{"formula": "Pt2AgCu5", "sg": "P4/mmm", "xc": "DFT-LDA", "DOS within ~0.2 eV of E_F [states/eV per atom]": 0.405}
{"formula": "CsScGeBr6", "sg": "P312", "case": "+1.5% shear strain between [11-20] and [0001]", "xc": "DFT (PBEsol)", "min. optical phonon freq. at Γ (imag. as negative) [cm-1]": 21.94, "ε_∞ (isotropic average)": 3.680, "long-wavelength index of refraction (isotropic average)": 1.918}
{"formula": "NbNiSi", "sg": "I4/mmm", "xc": "MACE-MPA-0 (machine-learned potential)", "remark": "without LO-TO splitting", "highest optical phonon frequency at Γ [cm-1]": 339}
{"formula": "LaNbO4", "sg": "Cmc21", "xc": "WC", "theoretical energy gap [eV]": 3.0, "lab value": "LaNbO4 (C2/c): optical gap = 4.35 eV (from a fit that allows for excitons, at an unstated temperature, by diffuse reflectance, on a powder)"}
{"formula": "Ga4BP5", "sg": "I-4", "xc": "DFT (PBEsol)", "formation energy from the elements [eV atom⁻¹]": -0.4}
{"formula": "Ti2Ru6B", "sg": "Fm-3m", "xc": "DFT (PBEsol)", "remark": "without LO-TO splitting", "highest optical phonon frequency at Γ [cm-1]": 652}
{"formula": "Hf3Al4B2", "sg": "R32", "xc": "r2SCAN meta-GGA", "formation energy from the elements [eV atom⁻¹]": -0.3}
{"formula": "BaMn2Bi2", "sg": "I4/mmm", "case": "at 1 GPa", "xc": "HSE06 hybrid DFT", "total magnetic moment per atom [μB/atom]": 0.0}
{"formula": "Li2CaGeSe2S2", "sg": "Fmm2", "xc": "r²SCAN+SOC", "formation energy from the elements [eV atom⁻¹]": -1.3}
{"formula": "SmAs2O4Br", "sg": "P4/mmm", "xc": "DFT (PBEsol)", "total magnetic moment per atom [μB/atom]": 0.6}
{"formula": "V3Co2Ir", "sg": "C2/m", "xc": "MACE-MPA-0 (machine-learned potential)", "formation energy from the elements [eV atom⁻¹]": -0.3}
{"formula": "TiSi4TaC6", "sg": "P3m1", "case": "-1.2% biaxial strain in the (10-10) plane", "xc": "WC", "remark": "doubtful: the average over energy may be far from the value at the Fermi level itself, and can even change the other way", "DOS within ~0.4 eV of E_F [states/eV per atom]": 0.168}
{"formula": "Ti4V4C3N", "sg": "I4mm", "xc": "HISS", "volume [Å³ per atom]": 11}
{"formula": "Rb2Na2ThO4", "sg": "C2/m", "xc": "r²SCAN+D4", "ε(0)": 9}
{"formula": "Ba2AlTaO6", "sg": "Fm-3m", "xc": "B1WC", "theoretical energy gap [eV]": 5.1}
{"formula": "TlZnInI2Br4", "sg": "C2", "xc": "r²SCAN+D3(BJ)-ATM", "formation energy from the elements [eV atom⁻¹]": -1.1}
{"formula": "Bi4S5Te", "sg": "C2/m", "xc": "r2SCAN meta-GGA", "lattice parameter along the a axis [angstrom]": 18.12, "b [angstrom]": 4.131, "c-axis lattice parameter [angstrom]": 8.587, "calculated density [g cm⁻³]": 5.908, "⟨d_NN⟩ [angstrom]": 2.688, "lattice parameter β (conventional cell) [°]": 100.6}
{"formula": "In2GaAlP4", "sg": "Pm", "case": "-2% uniaxial strain along [010]", "xc": "GFN1-xTB (tight binding)", "volume [Å³ per atom]": 24}
{"formula": "Na2PbSe2", "sg": "P-3m1", "xc": "DFT (PBEsol)", "harmonic mean of the directional hole effective masses [m_e]": 0.778, "Voigt–Reuss–Hill shear modulus [GPa]": 17.08, "Young's modulus (Voigt–Reuss–Hill average) [GPa]": 44.21, "C11 [GPa]": 58.51, "C12 [GPa]": 26.05}
{"formula": "AuInTe2", "sg": "R3m", "xc": "LAK", "DOS within ~0.2 eV of E_F [states/eV per atom]": 0.196, "average band velocity magnitude at E_F [10⁵ m/s]": 4.146}
{"formula": "TiCr2", "sg": "Fd-3m", "xc": "DFT-LDA", "DOS within ~0.2 eV of E_F [states/eV per atom]": 0.539}
{"formula": "Y2W2O9", "sg": "P-1", "xc": "HSE06 hybrid DFT", "theoretical energy gap [eV]": 4.4}
{"formula": "CsKBi2O4", "sg": "C2", "xc": "r²SCAN+D3(BJ)", "remark": "doubtful: it includes the strain energy of another functional's geometry", "formation energy from the elements [eV atom⁻¹]": -1.5}
{"formula": "ZrRuCoSi2", "sg": "I-4m2", "xc": "SevenNet-0 (machine-learned potential)", "Voigt–Reuss–Hill shear modulus [GPa]": 49.21, "Young's modulus (Voigt–Reuss–Hill average) [GPa]": 135.2, "C11 [GPa]": 221.6, "C12 [GPa]": 137.3, "C13 [GPa]": 156.8, "C33 [GPa]": 291.0}
{"formula": "GeTe2", "sg": "P21/c", "xc": "r²SCAN+D3(BJ)", "volume [Å³ per atom]": 33}
{"formula": "InAl3P3As", "sg": "Amm2", "case": "at 2 GPa", "xc": "DFT (PBEsol)", "remark": "without LO-TO splitting", "highest optical phonon frequency at Γ [cm-1]": 428}
{"formula": "Zr2Ru3PdSi3", "sg": "Amm2", "xc": "PBEsol+DMFT", "theoretical energy gap [eV]": 0.0}
{"formula": "Pb2AuI7", "sg": "P-1", "xc": "DFT (PBEsol)", "K_0 [GPa]": 14}
{"formula": "ScZr4Cu", "sg": "P4/mmm", "xc": "HSE06 hybrid DFT", "theoretical energy gap [eV]": 0.0}
{"formula": "Li5GaO4", "sg": "P2/m", "xc": "SevenNet-l3i5 (machine-learned potential)", "Voigt–Reuss–Hill shear modulus [GPa]": 56.45, "Young's modulus (Voigt–Reuss–Hill average) [GPa]": 141.7, "Voigt-Reuss-Hill Poisson ratio ν_VRH": 0.256, "longitudinal sound velocity v_l (polycrystalline) [km/s]": 7.238, "aggregate shear-wave velocity V_S [km/s]": 4.148, "Debye temperature from elastic constants [K]": 671.6}
{"formula": "CsRbTe2", "sg": "Pmc21", "case": "+2% biaxial strain in the (001) plane", "xc": "HSE06 hybrid DFT", "theoretical energy gap [eV]": 1.8}
{"formula": "SrYCuS3", "sg": "Cmcm", "xc": "PET-OMat-S (machine-learned potential)", "remark": "without LO-TO splitting", "highest optical phonon frequency at Γ [cm-1]": 296}